Calculated properties

* dhcp Al (P63/mmc, No. 194), +2% (0001) biaxial strain: PBEsol a 2.893 Å, lattice constant c 9.188 Å, crystallographic density D_x 2.690 g/cm^3, average nearest-neighbour interatomic distance 2.840 Å, minimum distance from Al to its nearest neighbors 2.840 Å, longest Al–neighbour distance in the first coordination sphere 2.893 Å; vs measured: unstrained Al (fcc, Fm-3m): density = 2.702 g/cm³ (293 K)
* rock salt ScSb: PBEsol a 5.809 Å, crystallographic density D_x 5.650 g/cm^3, average nearest-neighbour interatomic distance 2.904 Å; vs measured: a = 5.834 Å (295 K, powder X-ray diffraction)
* matlockite-type BaFCl (P4/nmm, No. 129): r2SCAN a 4.400 Å, lattice constant c 7.229 Å, crystallographic density D_x 4.551 g/cm^3, average nearest-neighbour interatomic distance 2.839 Å, minimum distance from Cl to its nearest neighbors 3.219 Å, longest Cl–neighbour distance in the first coordination sphere 3.356 Å; vs measured: a = 4.394 Å (PbFCl type), density = 4.51 g/cm³ (tetragonal, 291 K)
* W3MoO12 (P4mm, No. 99), +1.6% (001) biaxial strain: PBE a 5.434 Å, lattice constant c 7.921 Å, crystallographic density D_x 5.959 g/cm^3, average nearest-neighbour interatomic distance 1.848 Å, minimum distance from W to its nearest neighbors 1.759 Å, longest W–neighbour distance in the first coordination sphere 1.938 Å
* Pb2SnTiO6 (R3m): PBE a 5.736 Å, lattice constant c 14.19 Å, crystallographic density D_x 8.341 g/cm^3, average nearest-neighbour interatomic distance 2.082 Å, minimum distance from Sn to its nearest neighbors 2.034 Å, longest Sn–neighbour distance in the first coordination sphere 2.141 Å
* WMoO6 (Imma, No. 74): r2SCAN a 7.487 Å, cell parameter along the b axis 7.487 Å, lattice constant c 8.038 Å, crystallographic density D_x 5.540 g/cm^3, average nearest-neighbour interatomic distance 1.812 Å, minimum distance from W to its nearest neighbors 1.739 Å
* HfNbTi2O8 (Pmmm, No. 47): r2SCAN a 3.050 Å, cell parameter along the b axis 6.651 Å, lattice constant c 6.681 Å, crystallographic density D_x 6.067 g/cm^3, average nearest-neighbour interatomic distance 1.993 Å, minimum distance from Hf to its nearest neighbors 2.051 Å
* PtCu3Al6 (Pm, No. 6), uniaxially strained by +1% along [001]: PBEsol a 5.011 Å, cell parameter along the b axis 4.134 Å, lattice constant c 7.239 Å, crystallographic density D_x 6.064 g/cm^3, average nearest-neighbour interatomic distance 2.467 Å, minimum distance from Pt to its nearest neighbors 2.476 Å
* SnGeO4 (Pnc2, No. 30), +3% (001) biaxial strain: r2SCAN a 5.157 Å, cell parameter along the b axis 4.694 Å, lattice constant c 5.404 Å, crystallographic density D_x 6.482 g/cm^3, average nearest-neighbour interatomic distance 1.928 Å, minimum distance from O to its nearest neighbors 1.897 Å
* Hf3Zr3N4O6 (Cm), +1% uniaxial strain along [010]: r2SCAN a 10.45 Å, cell parameter along the b axis 4.086 Å, lattice constant c 10.57 Å, crystallographic density D_x 7.077 g/cm^3, average nearest-neighbour interatomic distance 2.078 Å, minimum distance from Hf to its nearest neighbors 1.980 Å
* HgZnSe2 (P3m1, No. 156), uniaxially strained by -1% along [0001]: PBEsol a 4.158 Å, lattice constant c 6.808 Å, crystallographic density D_x 6.905 g/cm^3, average nearest-neighbour interatomic distance 2.498 Å, minimum distance from Se to its nearest neighbors 2.434 Å, longest Se–neighbour distance in the first coordination sphere 2.623 Å
* Cu2FeSn (Amm2, No. 38), pressure: 2 GPa: PBE a 4.379 Å, cell parameter along the b axis 5.389 Å, lattice constant c 9.580 Å, crystallographic density D_x 8.863 g/cm^3, average nearest-neighbour interatomic distance 2.603 Å, minimum distance from Cu to its nearest neighbors 2.516 Å
* TiW3 (C2/m, No. 12), uniaxially strained by +1% along [010]: r2SCAN a 9.498 Å, cell parameter along the b axis 4.513 Å, lattice constant c 6.328 Å, crystallographic density D_x 15.58 g/cm^3, average nearest-neighbour interatomic distance 2.711 Å, minimum distance from W to its nearest neighbors 2.688 Å
* RhCd2 (P4/mmm), -0.8% biaxial strain in the (001) plane: PBEsol a 4.480 Å, lattice constant c 3.020 Å, crystallographic density D_x 8.975 g/cm^3, average nearest-neighbour interatomic distance 2.702 Å, minimum distance from Cd to its nearest neighbors 2.702 Å, longest Cd–neighbour distance in the first coordination sphere 3.168 Å
* Li2O (Fm-3m, No. 225), pressure: 3 GPa: r2SCAN a 4.526 Å, crystallographic density D_x 2.140 g/cm^3, average nearest-neighbour interatomic distance 1.960 Å, minimum distance from Li to its nearest neighbors 1.960 Å, longest Li–neighbour distance in the first coordination sphere 1.960 Å, dilatation ΔV/V -3.001 %; vs measured: Li2O (Fm-3m) at ambient pressure: density = 2013 kg/m³, or 2.013 g/cm³ (298 K); Li2O (antifluorite, Fm-3m) at ambient pressure: a = 4.628 Å
* GaNbO4 (Cmmm): PBE a 6.547 Å, cell parameter along the b axis 6.800 Å, lattice constant c 3.038 Å, crystallographic density D_x 5.564 g/cm^3, average nearest-neighbour interatomic distance 1.992 Å, minimum distance from O to its nearest neighbors 1.987 Å
* SnSi3Ge4 (P3m1), +1.2% biaxial strain in the (0001) plane: PBE a 4.105 Å, lattice constant c 26.71 Å, crystallographic density D_x 4.204 g/cm^3, average nearest-neighbour interatomic distance 2.474 Å, minimum distance from Sn to its nearest neighbors 2.594 Å, longest Sn–neighbour distance in the first coordination sphere 2.681 Å
* GdFeO3 (Pnma, No. 62): PBE+U a 5.666 Å, cell parameter along the b axis 7.758 Å, lattice constant c 5.393 Å; vs measured: a = 5.609, b = 7.669, c = 5.349 Å (diffraction, on the paper's own axes)
* La2Ag3Pd3Al4 (Amm2, No. 38), -0.8% (100) biaxial strain: PBE a 8.979 Å, cell parameter along the b axis 5.381 Å, lattice constant c 9.648 Å, crystallographic density D_x 7.329 g/cm^3, average nearest-neighbour interatomic distance 2.740 Å, minimum distance from La to its nearest neighbors 3.021 Å
* InBP2 (P-4m2, No. 115): PBEsol a 3.555 Å, lattice constant c 5.544 Å, crystallographic density D_x 4.444 g/cm^3, average nearest-neighbour interatomic distance 2.166 Å
* SrPb (Cmcm, No. 63): PBEsol a 5.038 Å, cell parameter along the b axis 12.19 Å, lattice constant c 4.612 Å, crystallographic density D_x 6.913 g/cm^3, average nearest-neighbour interatomic distance 3.262 Å; vs measured: a = 5.018, b = 12.23, c = 4.648 Å (diffraction, on the paper's own axes)
* CdHgTe2 (R3m): PBEsol a 4.593 Å, lattice constant c 22.46 Å, crystallographic density D_x 6.899 g/cm^3, average nearest-neighbour interatomic distance 2.808 Å, minimum distance from Cd to its nearest neighbors 2.805 Å, longest Cd–neighbour distance in the first coordination sphere 2.805 Å
* BiCl3, 2D slab: PBE a 7.106 Å, average nearest-neighbour interatomic distance 2.751 Å, z_max − z_min of the atomic positions 3.136 Å, minimum distance from Cl to its nearest neighbors 2.751 Å, longest Cl–neighbour distance in the first coordination sphere 2.751 Å
* Mo (Im-3m), at 3 GPa: PBE a 3.151 Å, crystallographic density D_x 10.19 g/cm^3, average nearest-neighbour interatomic distance 2.729 Å, minimum distance from Mo to its nearest neighbors 2.729 Å, longest Mo–neighbour distance in the first coordination sphere 2.729 Å, dilatation ΔV/V -1.118 %; vs measured: Mo (Im-3m) at ambient pressure: a = 3.147 Å (powder, 298 K, X-ray diffraction); Mo (bcc, Im-3m) at ambient pressure: density = 10.2 g/cm³ (298 K)
* Pb4Mg4S7Se (Cm, No. 8), -1% (100) biaxial strain: PBEsol a 16.72 Å, cell parameter along the b axis 8.554 Å, lattice constant c 5.951 Å, crystallographic density D_x 4.797 g/cm^3, average nearest-neighbour interatomic distance 2.566 Å, minimum distance from Mg to its nearest neighbors 2.432 Å
* Al7As4Sb3 (R3m), -4.5% biaxial strain in the (0001) plane: PBE a 4.016 Å, lattice constant c 73.94 Å, crystallographic density D_x 4.118 g/cm^3, average nearest-neighbour interatomic distance 2.499 Å, minimum distance from Al to its nearest neighbors 2.466 Å, longest Al–neighbour distance in the first coordination sphere 2.674 Å
* BiS2 (C2/m, No. 12): r2SCAN+D3(BJ) a 15.82 Å, cell parameter along the b axis 4.018 Å, lattice constant c 11.41 Å, crystallographic density D_x 6.306 g/cm^3, average nearest-neighbour interatomic distance 2.432 Å, angle between the a and c axes of the conventional cell 127.5 degrees
* GeSi3O8 (R3m, No. 160): PBEsol a 5.337 Å, lattice constant c 26.24 Å, crystallographic density D_x 2.192 g/cm^3, average nearest-neighbour interatomic distance 1.616 Å
* CoPd (R-3m), at 6 GPa: PBEsol a 2.615 Å, lattice constant c 12.57 Å, crystallographic density D_x 11.07 g/cm^3, average nearest-neighbour interatomic distance 2.582 Å, minimum distance from Pd to its nearest neighbors 2.582 Å, longest Pd–neighbour distance in the first coordination sphere 2.615 Å
* Fe2Co2PtNi3 (Pmm2, No. 25), uniaxially strained by -1.6% along [100]: PBE a 3.572 Å, cell parameter along the b axis 3.656 Å, lattice constant c 7.222 Å, crystallographic density D_x 10.58 g/cm^3, average nearest-neighbour interatomic distance 2.503 Å, minimum distance from Pt to its nearest neighbors 2.556 Å
* cubic BaMoO3: PBEsol a 4.011 Å, crystallographic density D_x 7.237 g/cm^3, average nearest-neighbour interatomic distance 2.172 Å; vs measured: a = 4.04 Å (perovskite type), density = 7.079 g/cm³ (perovskite type, X-ray cell volume)
* InGa3O6 (Cm, No. 8), +1.5% (010) biaxial strain: PBE a 13.00 Å, cell parameter along the b axis 3.150 Å, lattice constant c 6.100 Å, crystallographic density D_x 5.728 g/cm^3, average nearest-neighbour interatomic distance 1.919 Å, minimum distance from Ga to its nearest neighbors 1.855 Å